Task: estimate the rev-vdW-DF2 result for SbBAs₂ (P3̄m1).
Answer: E_form 0.26 eV/atom

Task: estimate the DFT (PBE) result for Ti₃GeO₈ (Cmmm) (ε_biax = -2.4% in the (010) plane).
Answer: lattice parameter along the a axis 6.352 angstrom, b-axis length 6.573 angstrom, c 5.774 angstrom, volumetric mass density 4.742 g/cc, mean nearest-neighbor separation 1.907 angstrom and d_min(Ge–first shell) 1.896 angstrom

Q: What does PET-OMAD-S (machine-learned potential) give for MgBi (P-6m2) (-2% biaxial strain in the (0001) plane) (remark: without LO-TO splitting)?
A: The highest Γ-point phonon frequency is 206 cm^-1.

Task: estimate the DFT (PBEsol) result for KCaCO₃F (P6̄m2).
Answer: calculated direct band gap 4.389 eV

Task: estimate the DFT (PBE) result for NaLi₂F₃ (I4/mmm) (uniaxially strained by -1% along [001]).
Answer: strain energy per atom 0.407 meV atom⁻¹ and stress along the uniaxial loading direction (positive for tension) -0.929 GPa

Q: What does DFT (PBEsol) give for MnCoNi (P3m1) ((0001) plane strained biaxially by +3%, remaining dimensions unchanged)?
A: The calculated bandgap is 0.00 eV.

Q: What does DFT (PBE) give for Pb2ZrTiO6 (I4mm) (+1.5% uniaxial strain along [001])?
A: The mean lateral strain ε_lat is -0.335 %.

Q: What does WC give for Ba₂TiSnO₆ (P4/mmm)?
A: The calculated bandgap is 1.82 eV.

Task: estimate the LAK result for HfSi₂O₆ (C222).
Answer: calculated bandgap 5.08 eV

Task: estimate the DFT (PBE) result for LiScFe2O4 (P4/mmm) (at 4 GPa).
Answer: calculated bandgap 0.00 eV

Task: estimate the DFT-LDA result for NiCu₅ (C2/m) ((001) plane strained biaxially by +2%, remaining dimensions unchanged).
Answer: density of states within about 0.2 eV of the Fermi energy 0.408 states/eV per atom, strain energy per atom 11.09 meV atom⁻¹ and avg. in-plane stress (+ = tension) 8.194 GPa

Q: What does DFT-LDA give for TiSiC₂ (P3m1) (ε_biax = -1% in the (0001) plane)?
A: The volume is 11.2 Å3/atom.

Task: estimate the DFT (PBE) result for CeOTe (P3m1) (ε_biax = +1.6% in the (112̄0) plane).
Answer: volume 26.0 Å3/atom

Task: estimate the DFT (PBE) result for AlB₂N₃ (Imm2).
Answer: largest B–ligand distance in the first coordination shell 1.643 angstrom

Q: What does SCAN give for GaNbO₄ (C2/m) (remark: doubtful)?
A: The reciprocal of the direction-averaged inverse hole effective mass is 2.818 m₀.

When In2O3 (R-3c) is measured, the volume is 12.61 Å³/atom (diffraction).
Task: estimate the r2SCAN meta-GGA result for Rh2O3(II)-type In₂O₃.
Answer: volume 12.4 Å3/atom

When InS (Pnnm) is measured, the band gap is 1.9 eV (orthorhombic).
Task: estimate the r2SCAN meta-GGA result for InS (Pnnm).
Answer: calculated bandgap 1.83 eV

Q: What does r²SCAN+rVV10 give for LaYCu₂Sb₄ (P4mm) (ε_biax = +2.4% in the (110) plane)?
A: The volume is 24.5 Å3/atom.

Q: What does DFT (PBEsol) give for NaMoC3 (Pm-3m) (on the lattice of NaMoO3) (remark: doubtful)?
A: The density of states within about 0.2 eV of the Fermi energy is 0.577 states/eV per atom.

Q: What does DFT (PBE) give for Ca₂Y₂CP₂ (P6̄m2) (remark: doubtful: it includes the strain energy of another functional's geometry)?
A: The E_form is -0.65 eV/atom.

Task: estimate the DFT (PBEsol) result for MgZnSc4O8 (F-43m) (+1.2% uniaxial strain along [001]).
Answer: volume 11.9 Å3/atom

Q: What does PET-OMat-S (machine-learned potential) give for Li₂TaSbO₆ (C2/m)?
A: The lowest Γ-point phonon frequency excluding acoustic modes (imaginary reported as negative) is 23.71 cm^-1.

Task: estimate the Stillinger-Weber (force field) result for a sheet of WSeTe (+0.5% uniaxial strain along a shortest lattice vector).
Answer: strain energy per atom 0.272 meV atom⁻¹ and uniaxial stress (tension positive) 0.511 N/m

Task: estimate the PET-MAD-S 1.6 (machine-learned potential) result for ScInN2 (P3m1).
Answer: G_Hill 46.95 GPa, Young's modulus E in the Hill approximation 125.9 GPa, C11 220.8 GPa, C12 115.8 GPa, C13 106.5 GPa and C33 135.9 GPa